| compound | space group | system | functional | volume per atom [Å³ per atom] | experimental value |
|---|---|---|---|---|---|
| titanium tantalum carbide TiTa2C2 | C2/c | - | r²SCAN | 13 | - |
| Zr5CTe3 | C2/m | no spin | r²SCAN | 27 | - |
| calcium cadmium oxide Ca3CdO4 | P4/mmm | - | r2SCAN+rVV10 | 13 | - |
| indium selenide InSe | R3m | - | HSE06+D3 | 28 | - |
| ordered FeGa2.5Al0.5 | C2/m | - | r2SCAN+rVV10 | 15 | - |
| sodium zirconium carbide NaZr6C2 | P-3m1 | - | r²SCAN | 20 | - |
| RaN2O6 | P-1 | - | r2SCAN+rVV10 | 15 | - |
| Na5O3H | Cmc21 | - | r2SCAN+rVV10 | 13 | - |
| half-Heusler LiMgSb | F-43m | - | r2SCAN+rVV10 | 24 | - |
| Bi12TeO20 | I23 | - | r2SCAN+rVV10 | 16 | - |
| SrCs2P2O6 | R-3m | - | r²SCAN | 18 | - |
| B8 MgTe | - | - | HSE | 26 | MgTe (P63mc): volume = 33.00 Å³/atom (diffraction) |
| TcAl intermetallic | Pm-3m | no spin | r²SCAN | 14 | - |
| La4AgTe12 | Cm | - | r2SCAN+rVV10 | 32 | - |
| manganese iron boride MnFe2B3 | Pmma | - | r²SCAN | 9 | - |
| Nb2Hf7C8As2 | P-3m1 | - | r2SCAN+rVV10 | 13 | - |